Simulation summary

Crystal & Symmetry & Case & Method & Remark & Result & observed \\
\hline
ordered In0.5Ga0.5S & - & nanosheet & HSE03 & doubtful & electron affinity χ 4.0 eV & - \\
Rb2PtI6 & Fm-3m & -1.5% biaxial strain in the (001) plane & PET-MAD-S 1.6+D3(BJ) (machine-learned potential) & without LO-TO splitting & maximum zone-center phonon frequency (no LO-TO splitting) 187 cm^-1 & - \\
orthorhombic AuCuNiSn & Pmn21 & +0.5% axial strain in the [001] direction & PBE & - & maximum first-shell Au–neighbour separation r_max 2.981 Å; mean transverse strain ε_trans -0.204 % & - \\
Ta2WCN2 & Amm2 & +0.8% biaxial strain in the (100) plane & PBEsol & - & maximum first-shell N–neighbour separation r_max 2.226 Å; perpendicular strain ε⊥ along the (100) normal -0.286 % & - \\
cubic ordered Sc0.25In0.75N & Pm-3m & -3% (001) biaxial strain & HSE06 & - & computed direct gap Eg,dir 2.211 eV & - \\
Ag2CdGeSe4 & Fmm2 & - & PBEsol0 & - & computed bandgap 1.4 eV & - \\
cubic Co & Im-3m & - & LDA & - & atomic volume 10 Å3/atom & Co (Fm-3m): volume = 11.13 Å³/atom (291 K, diffraction) \\
B1 ZnO & - & - & HSE06@PBE & - & computed bandgap 2.7 eV & ZnO (phase not stated): band gap = 3.2 eV (near room temperature) \\
hexagonal Ta2MoCN2 & P-6m2 & - & PET-OMat-S (machine-learned potential) & - & atomic volume 11 Å3/atom & - \\
WMo3S8 & Pmm2 & +3% biaxial strain in the (010) plane, other dimensions held & rev-vdW-DF2 & - & direction-averaged hole mass mh (harmonic mean) 0.678 m_0; elastic strain energy 25.88 meV atom⁻¹; mean in-plane stress σ∥ (positive = tensile) 7.501 GPa & - \\
ZrSi3O8 & P-4m2 & +3% biaxial strain in the (001) plane & rigid-ion Morse (force field) & - & elastic strain energy 9.640 meV atom⁻¹; mean in-plane stress σ∥ (positive = tensile) 2.482 GPa & - \\
cuprite-type Ag2O & - & [001]–[110] shear strain: +2.4% & r2SCAN & - & lowest optical phonon frequency at Γ (imaginary shown as negative) 44.48 cm^-1 & - \\
trigonal PbHfCO & P3m1 & P = 3 GPa & rev-vdW-DF2 & - & atomic volume 18 Å3/atom & - \\
Sc2InGaO6 & R3 & R3 order with 12% unlike pairs & PBE & - & crystal density 5.205 g cm⁻³; average nearest-neighbor distance 2.041 Å; a 5.338 Å; unit-cell edge length c 28.73 Å & - \\
monoclinic Na3Cu5O4 & Cm & -1.6% (001) biaxial strain & PBEsol & doubtful & mean in-plane stress σ∥ (positive = tensile) -1.148 GPa & - \\
TiSTe & - & sheet, -2% biaxial strain in its plane & PBE & without LO-TO splitting & maximum zone-center phonon frequency (no LO-TO splitting) 364 cm^-1 & - \\
monoclinic Hf2Ti3Mo3N8 & Pm & - & PBE & - & a 6.087 Å; cell parameter along the b axis 3.048 Å; unit-cell edge length c 9.047 Å; crystal density 8.909 g cm⁻³; average nearest-neighbor distance 2.112 Å; conventional-cell β 90.19 deg & - \\
monoclinic ordered Al0.5Ga0.5P0.75As0.25 & Pm & - & PBE & - & atomic volume 22 Å3/atom & - \\
NaCo3F7 & C2/c & - & PBE+U & - & formation enthalpy -2.4 eV atom⁻¹ & - \\
trigonal ScInGa2O6 & P-3m1 & -3% (10-10) biaxial strain & GW (G0W0@PBE) & - & computed bandgap 3.8 eV & - \\
tetragonal ZrTiNbN3 & I4mm & - & PET-OMat-S (machine-learned potential) & - & atomic volume 11 Å3/atom & - \\
In2Si2O7 & C2/m & - & PBEsol & - & atomic volume 12 Å3/atom & volume = 11.89 Å³/atom (300 K, diffraction) \\
cubic Rb4MoS4 & P-43m & - & PBEsol & - & magnetic moment per atom 0.2 μB/atom & - \\
tetragonal Sr2SnTiO6 & I4/m & - & r2SCAN & - & atomic volume 13 Å3/atom & - \\